Crystal; Symmetry; Case; Theory; Remark; Theoretical VBM–CBM gap [eV]; lab value
Lu3CuGeS7; P63; -; AM05; -; 1.7; -
RbNa2VO4; I-42m; -; SCAN+rVV10; -; 4.2; -
Hg2Be3Se3Te2; Cm; -1% uniaxial strain along [010]; GW (G0W0@r2SCAN); -; 1.4; -
CdHg3Te4; Amm2; -; MS2; -; 0.0; -
BaCaHf2O6; Amm2; -; PBE0; -; 6.0; -
NaBaLaBr6; P3; -; r²SCAN; -; 3.6; -
Ca2MnO3Br; P4/nmm; -; HSE06+D3(BJ); "not the ground state; doubtful"; 1.3; -
VN; I4/mmm; -; rMS-RPBEl; -; 0.0; VN (NaCl type, Fm-3m): band gap 0 eV (a metal, no gap)
Ga2Te5; I4/m; +3% uniaxial strain along [100], other dimensions held; HSE06; -; 1.6; Ga2Te5 (I4/m): smallest direct gap 1.36 eV (film, optical absorption corrected for scattering)
Zr4Fe2Pt2SbAs3; C2; -4.5% biaxial strain in the (100) plane; B3PW91; -; 2.0; -
KAgC2N2; R-3m; -3% uniaxial strain along [1-100]; HSE06; -; 4.6; -
KAlSe2; I4/mcm; +1.2% biaxial strain in the (001) plane; HLE17; -; 3.8; -
Sb2O2Te; I4/mmm; -; LDA; -; 0.0; -
Mn7Ga2O6; C2/m; -; optPBE-vdW; -; 0.0; -
MgTlO6Br; P312; -; WC; -; 0.0; -
ordered Ga1.5Al1.5N2P; P3m1; -; HSE06; -; 0.0; -